crystal, space group, theory, remark, formation energy [eV/atom], measured
Cu2TlSe2, I4/mmm, PW91, -, -0.3, "formation enthalpy -0.2459 eV/atom (298 K, EMF of cells with a Cu+ solid electrolyte)"
Sc4InN5, R-3m, DFT-PBE, -, -1.5, -
W3Co3SnGeSi2, Pm, DFT-PBEsol, -, 0.0, -
Ta2Nb2AsP3, C2, DFT (LDA), -, -1.0, -
ScGa3N4, Pm-3m, SevenNet-0 (machine-learned potential), -, -0.5, -
tetratin triphosphide (Sn4P3), R-3m, rev-vdW-DF2, -, -0.1, -
AsGa2AlSb4, P-4m2, PET-OMAD-S (machine-learned potential), -, 0.0, -
ZrNbPt2, Amm2, DFT-r2SCAN, -, -0.8, -
ScGa2BP4, Pm, DFT (LDA), doubtful: it includes the strain energy of another functional's geometry, -0.3, -
BaZrIr6Si4, P6/mmm, DFT-PBE, doubtful: it includes the strain energy of another functional's geometry, -0.6, -
Ti4AlN3 MAX phase, -, DFT-PBE, -, -1.5, -
Pb2SSe, R-3m, AM05, -, -0.6, -
WPtS4, P-6m2, PBE+D3(BJ), -, -0.4, -
CdSn4S2Te3, I4mm, PET-MAD-S 1.6 (machine-learned potential), -, -0.3, -
AgCu2Al, F-43m, RPBE, doubtful: it includes the strain energy of another functional's geometry, 0.0, -
Cu2AlGaO4, P-3m1, DFT-PBE, -, -1.7, -